First-principles data

formula & symmetry & system & method & remark & result & lab value \\
\hline
indium(II) sulfide (InS) & C2/m & - & r2SCAN+rVV10 & - & calculated minimum direct energy gap 1.810 eV & InS (orthorhombic, Pnnm): smallest direct gap 2.58 eV (single crystal, 10 K, optical absorption) \\
HfS$_{4}$Sn & P$\bar{3}$m1 & - & rev-vdW-DF2 & - & formation enthalpy -1.13 eV atom⁻¹ & - \\
boron monophosphide (BP) & F$\bar{4}$3m & in the BAs lattice & DFT (PBEsol) & without LO-TO splitting & highest-frequency Γ mode without LO–TO splitting 683 cm^-1 & unstrained BP (zinc blende, F-43m): highest zone-centre phonon 794 cm⁻¹ (300 K, Raman scattering) \\
NbN & I41md & - & revPBE & - & calculated minimum direct energy gap 0.655 eV & - \\
α-AlF3 & R-3c & at 4 GPa & DFT (PBE) & - & ΔV/V$_{0}$ -9.428 % & - \\
ScGa2AlS6 & R3 & - & DFT (PBE) & - & electron effective mass m* 0.53 mₑ & - \\
NiRu$_{2}$ & P4/nmm & - & DFT (PBEsol) & - & mean atomic volume 12.4 Å³/atom & - \\
AlAuC$_{2}$Mn$_{6}$ & P4/mmm & - & DFT (PBE) & - & density of states at the Fermi energy 0.655 states/eV per atom; spin polarization around the Fermi energy -8.40 %; highest spin moment of any atom 2.806 μ_B & - \\
IIn$_{2}$P & P3m1 & -0.8% isotropic strain within the (0001) plane & PBE+D3(BJ) & - & N(E) within ~0.4 eV of E$_{F}$ 0.192 states/eV per atom; elastic strain energy 0.878 meV atom⁻¹; mean in-plane normal stress in the tension-positive convention -0.615 GPa & - \\
WMo₂ReS₈ & Pmm2 & - & r2SCAN+D3(BJ) & - & N(E) within ~0.4 eV of E$_{F}$ 0.227 states/eV per atom & - \\
HfO$_{9}$Sr$_{3}$Zr$_{2}$ & Cmmm & - & DFT-LDA & doubtful & hole effective mass (harmonic mean over directions) 1.221 mₑ & - \\
MoTe$_{6}$W$_{2}$ & - & free-standing 2D crystal & Stillinger-Weber (force field) & - & lowest zone-center optical phonon frequency (negative if imaginary) 97.56 cm^-1 & - \\
iron thiochromite (FeCr$_{2}$S$_{4}$) & Fd$\bar{3}$m & +1.2% uniaxial strain parallel to [110] & DFT (PBEsol) & - & mean atomic volume 16.4 Å³/atom & unstrained FeCr2S4 (Fd-3m): volume 17.83 Å³/atom (diffraction) \\
HfN$_{3}$TiZr & P3m1 & - & PBE+D3(BJ) & - & mean atomic volume 10.9 Å³/atom & - \\
WC-type vanadium(III) nitride & - & - & BLYP & - & density of states at the Fermi energy 0.160 states/eV per atom; ⟨v$_{F}$⟩ 2.236 10⁵ m/s & - \\
Ga3AlN4 & R-3m & +1.5% biaxial strain in the (0001) plane, other dimensions held & rVV10 & - & calculated minimum direct energy gap 1.010 eV & Ga3AlN4 (alloy, P63mc): band gap 3.95 eV (film, 106 nm, 300 K, spectroscopic ellipsometry) \\
arsenolite (arsenious oxide) & - & - & GLLB-SC & - & electron effective mass m* 1.57 mₑ & - \\
Al3PAs2 & I-4m2 & - & mBJ & doubtful & electron effective mass m* 0.37 mₑ & - \\
C$_{3}$GeSi$_{3}$Sn & Cm & +1.5% isotropic strain within the (001) plane & r2SCAN meta-GGA & - & calculated band gap E$_{g}$ 0.00 eV & - \\
LiZnP & F-43m & +1% biaxial strain in the (001) plane & DFT (PBE) & - & static ε$_{r}$ 16.6 & unstrained LiZnP (zincblende, F-43m): static permittivity 9.6 \\
TlGeI3 & R3m & +0.8% uniaxial strain along [0001] & CHGNet 0.3.0 (machine-learned potential) & - & mean atomic volume 57.0 Å³/atom & - \\
CoHfSi & F$\bar{4}$3m & -1.5% isotropic strain within the (110) plane & PET-OMat-S (machine-learned potential) & - & mean atomic volume 15.9 Å³/atom & - \\
double perovskite CrFeLa$_{2}$O$_{6}$ & R$\bar{3}$ & -1% uniaxial strain parallel to [0001] & DFT (PBE) & not the ground state & magnetization M 0.76 μB/atom & - \\
β-gallium monosulfide & - & +1.5% isotropic strain within the (0001) plane & PET-MAD-S 1.6+D3(BJ) (machine-learned potential) & without LO-TO splitting & highest-frequency Γ mode without LO–TO splitting 357 cm^-1 & unstrained GaS (layered hexagonal, P63/mmc): highest zone-centre phonon 359 cm⁻¹ (Raman spectroscopy) \\
MgO$_{6}$Zn$_{5}$ & R3 & (0001) biaxial strain, ε$_{∥}$ = +2%, ε$_{⊥}$ = 0 & vdW-DF-cx & - & electron effective mass m* 0.18 mₑ & - \\
IrNi3Ge2Si2 & Pm & +3% biaxial strain in the (001) plane & DFT-LDA & - & mean atomic volume 13.2 Å³/atom & - \\
Sn2CSi & P21/m & - & MACE-MPA-0 (machine-learned potential) & - & formation enthalpy 0.43 eV atom⁻¹ & - \\
indium(II) telluride (InTe) & - & free-standing 2D crystal, biaxial in-plane strain ε = +1% & GLLB-SC & - & hole effective mass (harmonic mean over directions) 2.285 mₑ & - \\
TaNbO4 & P21/c & -1.5% uniaxial strain along [100] & SevenNet-0 (machine-learned potential) & - & mean atomic volume 12.1 Å³/atom & - \\
tetragonal PbTiO3 & P4mm & +2.4% uniaxial strain along [110] & DFT (PBEsol) & - & elastic strain energy 4.131 meV atom⁻¹ & - \\
NbO$_{10}$Sb$_{2}$Ta & Pm & +0.75% isotropic strain within the (100) plane & DFT (PBEsol) & - & calculated band gap E$_{g}$ 1.14 eV & - \\
TaNbS2Se2 & P3m1 & - & DFT (PBE) & doubtful: it includes the strain energy of another functional's geometry & formation enthalpy -0.95 eV atom⁻¹ & - \\